{"formula": "Hf2SnSiO8", "sg": "I-4m2, #119", "case": "-3% biaxial strain in the (110) plane", "xc": "r²SCAN", "strain normal to the (110) plane [%]": 3.657}
{"formula": "Sr2TiReO6", "sg": "Fm-3m, #225", "xc": "MACE-MPA-0 (machine-learned potential)", "formation energy [eV/atom]": -2.74}
{"formula": "NbMoS4", "sg": "P-6m2, #187", "case": "+4.5% biaxial strain in the (0001) plane, other dimensions held", "xc": "GGA-PBE", "density of states within about 0.2 eV of the Fermi level [states/eV per atom]": 0.484}
{"formula": "zinc metastannate", "sg": "R32, #155", "case": "-2.4% biaxial strain in the (0001) plane", "xc": "GGA-PBE", "hole mass (harmonic mean over directions) [m_e]": 1.564, "energy relative to the unstrained cell [meV/atom]": 13.94, "mean in-plane stress, positive in tension [GPa]": -7.745}
{"formula": "trigonal tellurium", "sg": "P3_221, #154", "xc": "SevenNet-0 (machine-learned potential)", "remark": "doubtful: it relaxed to a cell whose proportions differ from the given one's by over 8%", "elastic constant C44 [GPa]": 10.65, "Poisson's ratio (Hill average)": 0.426, "longitudinal speed of sound in a polycrystal [km/s]": 3.104, "transverse speed of sound in a polycrystal [km/s]": 1.116, "elastic Debye temperature [K]": 118.0, "measured": "C44 = 31.4 GPa (trigonal, adiabatic), Poisson's ratio = 0.33 (hexagonal), longitudinal speed of sound = 2610 m/s, transverse speed of sound = 1.41 km/s (polycrystal, 98% dense, ultrasonic pulse-echo), Debye temperature = 153 K (low temperature limit)"}
{"formula": "Sc3P2", "sg": "P4/m", "case": "-1.5% biaxial strain in the (001) plane, other dimensions held", "xc": "SevenNet-l3i5 (machine-learned potential)", "energy relative to the unstrained cell [meV/atom]": 6.422, "mean in-plane stress, positive in tension [GPa]": -3.721}
{"formula": "2H-gallium antimonide", "xc": "AM05", "shear modulus (Hill average) [GPa]": 30.87, "Young's modulus (Hill average) [GPa]": 76.74, "elastic constant C11 [GPa]": 95.12, "elastic constant C12 [GPa]": 31.64, "elastic constant C13 [GPa]": 21.35, "elastic constant C33 [GPa]": 108.8, "measured": "GaSb (F-43m): shear modulus = 34.2 GPa (isotropic average of measured elastic constants); GaSb (cubic, F-43m): Young's modulus = 76 GPa (298 K)"}
{"formula": "lithium bismuthate", "sg": "R-3c, #167", "xc": "GGA-PBEsol", "formation energy [eV/atom]": -1.28}
{"formula": "Ni2Cu5", "sg": "R-3m", "case": "-2.4% biaxial strain in the (0001) plane", "xc": "LDA", "lattice constant a [Å]": 2.405, "lattice constant c [Å]": 43.20, "density [g/cm³]": 10.02, "mean distance to the nearest neighbour [Å]": 2.405, "shortest distance from Cu to its first shell of neighbours [Å]": 2.405, "longest distance from Cu to its first shell of neighbours [Å]": 2.509}
{"formula": "CsLiI2", "sg": "P-3m1, #164", "xc": "GW (G₀W₀@PBE)", "calculated band gap [eV]": 5.13}
{"formula": "NbWAl10", "sg": "P312, #149", "case": "+1% biaxial strain in the (0001) plane", "xc": "GGA-PBE", "calculated band gap [eV]": 0.00}
{"formula": "gray antimony (Sb)", "case": "+1.2% biaxial strain in the (0001) plane", "xc": "GGA-PBE", "lowest optical phonon at the zone centre (negative if imaginary) [cm⁻¹]": 95.87}